Simulation summary

With r2SCAN meta-GGA, we obtain for orthorhombic BaSi2 (Pnma) a lowest direct bandgap of the r²SCAN bands used as model input of 1.15 eV. Experiment gives BaSi2 (Pnma) a smallest direct gap of 1.39 eV (film, 500 nm, 295 K, direct absorption edge from photocurrent spectrum).
Calculations on PrGeO (R-3m, #166) with r2SCAN meta-GGA (remark: 4f levels left out) yield a lowest direct bandgap of the r²SCAN bands used as model input of 1.06 eV.